* ThPt2 in I4/mmm, (001) surface, 14.3 Å film: PBEsol workfunction 3.65 eV
* La2 Ru1 Zn3 in R-3m, Zn_La⁰, 24-atom simulation cell, with respect to the elemental phases: LDA (remark: doubtful: it includes the strain energy of another functional's geometry) defect formation enthalpy ΔH_f 1.00 eV
* Bi1 O8 Pd6 in Fm-3m, Bi_Pd⁰, 30-atom simulation cell, with respect to the elemental phases: HSE06 (remark: doubtful: it includes the strain energy of another functional's geometry) defect formation enthalpy ΔH_f -0.59 eV
* Hf4 Nb1 Zn5 in P4/mmm, V_Hf⁰ (next to 5 Hf, 1 Nb and 8 Zn), 40-atom supercell: r²SCAN electronic density of states near the Fermi level (within about 0.4 eV) 0.545 states/eV per atom
* Cu7 Ni2 in P-62m, V_Cu⁰ (11-fold site), 27-atom supercell: r²SCAN average outward relaxation of the first-neighbor shell around the defect -0.038 angstrom, largest host-atom relaxation distance 0.048 angstrom
* BaSn3O4 in P-62c, Sr substituting for Ba, 25% Sr: PBEsol theoretical widest band gap in the vicinity of the Fermi level 1.749 eV, theoretical E_LUMO − E_HOMO 1.749 eV
* Pt1 Rh3 Sr2 in R-3m, Rh_Pt⁰, 24-atom supercell: r2SCAN+D3(BJ)-ATM electronic density of states near the Fermi level (within about 0.4 eV) 0.896 states/eV per atom
* Cd3 S2 Te2 Zn1 (11-20) surface in P3m1, 10.7 Å thick layer: LDA CBM depth below vacuum 4.45 eV
* WSSe in P-6m2, Nb substituting for W (next to 6 S), 1 in 8: rev-vdW-DF2 theoretical widest band gap in the vicinity of the Fermi level 0.767 eV, theoretical E_LUMO − E_HOMO 0.000 eV; vs measured: WSSe (P3m1): optical gap = 1.9 eV (film, 1 layer, 0 K, photoluminescence)
* Pt1 Si2 Ti2 (100) surface in P4/mbm, 9.3 Å thick layer: r2SCAN+SOC (remark: doubtful: it includes the strain energy of another functional's geometry) E_surf 2.12 J/m^2
* Ir1 Mg2 Nb1 in F-43m: N12 average electron effective mass 0.23 m_e
* OsO2Cl2, neutral Os-on-Cl antisite in a sheet, 20-atom cell: HSE12s+SOC electronic density of states near the Fermi level (within about 0.4 eV) 0.285 states/eV per atom
* C1 Mo1 Ti1 in I41md: r²SCAN electronic density of states near the Fermi level (within about 0.2 eV) 0.653 states/eV per atom
* La1 Pt1 Sn1 in P31m, V_Pt⁰ (next to 3 La and 6 Sn), 27-atom supercell: r²SCAN electronic density of states near the Fermi level (within about 0.4 eV) 0.415 states/eV per atom
* C6 Ge2 Si5 Sn3 in P1, Pb_Si (site 5 of 5), sublattice concentration 1/10: r2SCAN+SOC (remark: doubtful: the cells may differ in a second way, such as a distortion that only some of them made, so their differences needn't come from the stated change) electronic density of states near the Fermi level (within about 0.4 eV) 0.103 states/eV per atom
* Cd1 S1 (11-20) surface in R3m, 8.2 Å thick layer: r2SCAN+D3(BJ) ionization potential (IP) 6.34 eV; vs measured: Cd1 S1 (phase not stated): ionisation energy = 7.26 eV (photothreshold)